According to hybrid DFT (HSE06), tetragonal GaMoHf (I4mm, No. 107) has a softest optical mode frequency at q = 0 (negative if unstable) of 153.1 cm-1.
According to SevenNet-0 (machine-learned potential), rhombohedral ordered Mg0.25Cd0.5Zn0.25Se (R3m, No. 160) (remark: without LO-TO splitting) has a highest Γ-point phonon frequency of 270 cm-1.
According to DFT-PBEsol, orthorhombic Bi3YO4Se2 (Amm2, No. 38) ((001) plane strained biaxially by +0.5%) has a softest optical mode frequency at q = 0 (negative if unstable) of 58.97 cm-1, an average ε∞ of 10.62 and a polarization-averaged long-wavelength refractive index of 3.258.
At the mBEEF level, cubic SnCu3 (Pm-3m, No. 221) shows a V/N of 13.7 A^3/atom. When SnCu3 (Cmcm) is measured, the volume is 14.29 Å³/atom (293 K, diffraction).
According to hybrid DFT (HSE06), antiperovskite InLa3O (uniaxial strain ε = +1.5% along [110]) has a computed electronic band gap of 0.00 eV. When unstrained InLa3O (perovskite, Pm-3m) is measured, the band gap is 0 eV (a metal, no gap).
At the DFT-PBEsol level, Ta6O (C2/m) (at 15 GPa) shows a N(E) within ~0.2 eV of EF of 0.498 states/eV per atom.
According to MACE-MPA-0+D3(BJ) (machine-learned potential), monoclinic ZnSeF (C2, No. 5) ((001) plane strained biaxially by +0.8%) (remark: without LO-TO splitting) has a highest Γ-point phonon frequency of 430 cm-1.
According to hybrid DFT (HSE06), trigonal ZrScN (P3m1, No. 156) has a single-crystal elastic constant C44 of -6.51 GPa.
At the DFT (r2SCAN) level, hexagonal W3Mg2O8 (P63mc, No. 186) (remark: doubtful: the cells may differ in a second way, such as a distortion that only some of them made, so their differences needn't come from the stated change; without LO-TO splitting) shows a highest Γ-point phonon frequency of 855 cm-1.
According to DFT (r2SCAN), tetragonal AlCuBaSi2 (I-4m2, No. 119) (uniaxial strain ε = +0.8% along [001]) has a mean lateral strain ε_lat of -0.219 %.
According to DFT-PBEsol, KBrF2 (P63/mmc) has an electron effective mass m* of 1.04 mₑ.
At the hybrid DFT (HSE06) level, monoclinic ordered Cd0.5Hg0.5S0.5Te0.5 (Pm, No. 6) shows a formation energy of -0.42 eV atom⁻¹.
At the r2SCAN+D3(BJ) level, 3R-tungsten diselenide (R3m, No. 160) (biaxially strained by +1% in the (0001) plane, cell otherwise fixed) shows an energy relative to the unstrained structure of 2.977 meV atom⁻¹ and an average of the two in-plane principal stresses (tension taken as positive) of 2.366 GPa.
According to AM05, trigonal Zn3HgMg2O6 (P3m1, No. 156) (remark: doubtful: it includes the strain energy of another functional's geometry) has a formation energy of -1.54 eV atom⁻¹.
According to DFT-PBEsol, tetragonal SnRhBaGe2 (I4mm, No. 107) (in the BaNiSnGe2 lattice) has a room-temperature resistivity of 19.7 micro-ohm cm.
According to hybrid DFT (HSE06), MgTiRhIn (F-43m) has a computed Eg (direct) of 1.630 eV.